First-principles data

We ran MACE-MPA-0 (machine-learned potential) on Hf₂ZrSiO₈ (P-42m) and found that its volume per atom is 10.7 Å³ per atom.
When Ti₂HfVN₄ (R3m) (+3% isotropic strain within the (0001) plane) is calculated with mBEEF, the volume per atom is 10.1 Å³ per atom.
We ran MACE-MPA-0 (machine-learned potential) on Ag₄Pb (R-3m) and found that its volume per atom is 20.9 Å³ per atom.
When Mn2GaAl (P4/mmm) is calculated with MACE-MPA-0 (machine-learned potential), the volume per atom is 13.6 Å³ per atom.
When GaAl2As3 (P3m1) is calculated with PET-OMat-S (machine-learned potential), the volume per atom is 23.6 Å³ per atom.
When Pt₂AuCu₂Pd₃ (C2/m) (ε_[010] = +3.6%, uniaxial) is calculated with DFT-PBEsol, the volume per atom is 14.4 Å³ per atom.
When CoAg2CuIn2 (P3m1) is calculated with DFT-PBEsol, the volume per atom is 16.0 Å³ per atom.
We ran DFT-PBEsol on Ti₅W₃CN₃ (Imm2) (under an applied pressure of 8 GPa) and found that its volume per atom is 11.8 Å³ per atom.
We ran DFT-PBEsol on Fe₁₁Si (Cmmm) (moments aligned ferromagnetically) and found that its volume per atom is 10.8 Å³ per atom.
We ran PET-OMAD-S (machine-learned potential) on La₆TiNbBi₁₀ (P-31m) and found that its volume per atom is 28.8 Å³ per atom.
We ran DFT-PBEsol on NbNiGe (Pnma) (-2% isotropic strain within the (001) plane) and found that its volume per atom is 13.6 Å³ per atom.
We ran DFT (r2SCAN) on RuSbP (Pmn2₁) and found that its volume per atom is 17.9 Å³ per atom.
When Co₇Pt (Fm-3m) is calculated with DFT (r2SCAN), the volume per atom is 11.6 Å³ per atom.
We ran hybrid DFT (HSE06) on Ba2SnTe3 (P-3m1) and found that its volume per atom is 39.8 Å³ per atom.
We ran DFT-PBEsol on Hf4Co2NiPt (Pm) and found that its volume per atom is 16.1 Å³ per atom.
We ran DFT (r2SCAN) on Ca₂P₂O₇ (C2/m) and found that its volume per atom is 13.0 Å³ per atom. Measurements on Ca2P2O7 (P41) find a volume of 12.27 Å³/atom (diffraction).